DFT results

Within r²SCAN+rVV10, InAsTe3 (P21/m) is found to have a ΔE$_f$ of -0.2 eV atom⁻¹.
Within r2SCAN, monoclinic Cu1 O6 Se2 Sr1 (No. 15) is found to have a ΔE$_f$ of -1.4 eV atom⁻¹.
monoclinic H10 Mg3 Sr2 (No. 12) was studied in r2SCAN, where its ΔE$_f$ equals -0.4 eV atom⁻¹.
Within r2SCAN, tetragonal Cl1 Eu1 H1 (No. 129) is found to have a ΔE$_f$ of -1.8 eV atom⁻¹.
monoclinic N2 S1 Te2 Y4 (No. 12) was studied in r2SCAN, where its ΔE$_f$ equals -2.0 eV atom⁻¹.
Within r²SCAN+U, zircon-type NdCrO$_4$ is found to have a ΔE$_f$ of -2.7 eV atom⁻¹.
Within r²SCAN+rVV10, tetragonal Al1 In1 Mg1 Se4 (No. 82) is found to have a ΔE$_f$ of -1.0 eV atom⁻¹.
Within r2SCAN, Ca2VO4Cl (Pbcm) is found to have a ΔE$_f$ of -3.1 eV atom⁻¹.
orthorhombic Pd2 V1 (No. 71) was studied in r2SCAN, where its ΔE$_f$ equals -0.3 eV atom⁻¹.
SrBiO2I (Cmcm) was studied in r2SCAN, where its ΔE$_f$ equals -2.0 eV atom⁻¹.
Within r2SCAN, Cu2CdSnSe2S2 (Fmm2) is found to have a ΔE$_f$ of -0.5 eV atom⁻¹.
orthorhombic Mg1 Sc1 Se4 Y1 (No. 74) was studied in r²SCAN+rVV10, where its ΔE$_f$ equals -1.9 eV atom⁻¹.
orthorhombic Ca1 Ga2 S4 (No. 66) was studied in r2SCAN, where its ΔE$_f$ equals -1.3 eV atom⁻¹.
tetragonal Li4 Nb1 O4 (No. 87) was studied in r2SCAN, where its ΔE$_f$ equals -2.3 eV atom⁻¹.
Within r2SCAN, monoclinic Ag1 Cu1 O2 (No. 12) is found to have a ΔE$_f$ of -0.5 eV atom⁻¹.
Within r2SCAN, cubic Al1 O2 Tl1 (No. 227) is found to have a ΔE$_f$ of -2.3 eV atom⁻¹.
Within r²SCAN+U, R-MnO$_2$ is found to have a ΔE$_f$ of -1.8 eV atom⁻¹. In the lab, it shows a formation enthalpy of -520.1 kJ/mol (orthorhombic, 298 K).
Within r2SCAN, Ca2Tl8Pb (P4/mmm) is found to have a ΔE$_f$ of -0.2 eV atom⁻¹.
Within r²SCAN+rVV10, trigonal SrCl$_2$·6H$_2$O (No. 150) is found to have a ΔE$_f$ of -1.3 eV atom⁻¹. In the lab, it shows a formation enthalpy of -2624 kJ/mol for SrCl2H12O6.
monoclinic Ba3 P4 Si2 (No. 15) was studied in r²SCAN+rVV10, where its ΔE$_f$ equals -1.0 eV atom⁻¹.
Within r2SCAN, orthorhombic Cr1 Ga1 Mg1 S4 (No. 74) is found to have a ΔE$_f$ of -1.1 eV atom⁻¹.
Within r2SCAN, orthorhombic Cr1 O4 Zn1 (No. 63) is found to have a ΔE$_f$ of -1.8 eV atom⁻¹.
hexagonal LaP$_3$O$_9$·3H$_2$O (No. 174) was studied in r2SCAN, where its ΔE$_f$ equals -2.0 eV atom⁻¹.
Within r2SCAN, monoclinic Mo1 P4 (No. 15) is found to have a ΔE$_f$ of -0.4 eV atom⁻¹.